When Mo3GaC2 (P63/mmc) is calculated with DFT (PBEsol), the average volume per atom is 12 Å3/atom.
When CaCN2 (calcium carbodiimide) (P63/mmc) is calculated with DFT (PBEsol), the average volume per atom is 14 Å3/atom. Experiment gives CaCN2 (R-3m) a volume of 14.54 Å³/atom (diffraction).
When YAgO2 (P63/mmc) (external pressure of 16 GPa) is calculated with DFT (PBEsol), the average volume per atom is 14 Å3/atom.
We ran DFT (r2SCAN) on AgAuAlAsS4 (P1) and found that its average volume per atom is 22 Å3/atom.
When GeGa2O4 (Ama2) (+1% biaxial strain in the (010) plane) is calculated with DFT (r2SCAN), the average volume per atom is 15 Å3/atom.
We ran DFT-LDA on PdAg (Pmmn) and found that its average volume per atom is 15 Å3/atom.
We ran PET-MAD-S 1.6 (machine-learned potential) on monoclinic indium orthotantalate (+1% [010] uniaxial strain) and found that its average volume per atom is 12 Å3/atom. When unstrained InTaO4 (P2/c) is measured, the volume is 11.98 Å³/atom (diffraction).
When Sn4N4At3Br (Fmm2) is calculated with rVV10, the average volume per atom is 25 Å3/atom.
When LaAlSe2 (Pm) is calculated with DFT (r2SCAN), the average volume per atom is 25 Å3/atom.
When bismuthinite (Bi2S3) (Pnma) (-0.8% uniaxial strain along [001]) is calculated with DFT-LDA, the average volume per atom is 24 Å3/atom. When unstrained Bi2S3 (Pnma) is measured, the volume is 25.11 Å³/atom (diffraction).
We ran r2SCAN+D3(BJ) on LiO8 (Cm) (external pressure of 1.5 GPa) and found that its average volume per atom is 10 Å3/atom.
We ran hybrid DFT (HSE06) on TaWMo2 (Cmmm) and found that its average volume per atom is 16 Å3/atom.
We ran DFT (PBEsol) on NaAg2InCl6 (R3) ((0001) in-plane biaxial strain of -4.5%) and found that its average volume per atom is 23 Å3/atom.
When CaIr3B (Pm-3m) is calculated with hybrid DFT (HSE06), the average volume per atom is 14 Å3/atom.
When TiCoPtAl (F222) is calculated with PET-OMat-S (machine-learned potential), the average volume per atom is 14 Å3/atom.
We ran PET-OMat-S (machine-learned potential) on Nb4Pt (I4/m) and found that its average volume per atom is 18 Å3/atom.
We ran HSE12s on Ta2NbWRu2 (Cmmm) and found that its average volume per atom is 16 Å3/atom.
When GaAlSTe2 (Cc) is calculated with PET-OMat-S (machine-learned potential), the average volume per atom is 30 Å3/atom.
We ran PET-MAD-S 1.6 (machine-learned potential) on FrTlIBr (P2/m) (remark: doubtful: it relaxed to a cell whose proportions differ from the given one's by over 8%) and found that its average volume per atom is 48 Å3/atom.
When BeZn3Se4 (P-4m2) is calculated with DFT (r2SCAN), the average volume per atom is 21 Å3/atom.
When Y2CuAl3 (Cm) is calculated with rev-vdW-DF2, the average volume per atom is 20 Å3/atom.
When Ba2Te2SeS (P1) (-1.2% biaxial strain in the (001) plane) is calculated with vdW-DF, the average volume per atom is 39 Å3/atom.
We ran hybrid DFT (HSE06) on CaZnSi (P63/mmc) and found that its average volume per atom is 21 Å3/atom.
When Rb2MgGeTe4 (I-42m) (-1.6% biaxial strain in the (100) plane) is calculated with DFT-LDA, the average volume per atom is 32 Å3/atom.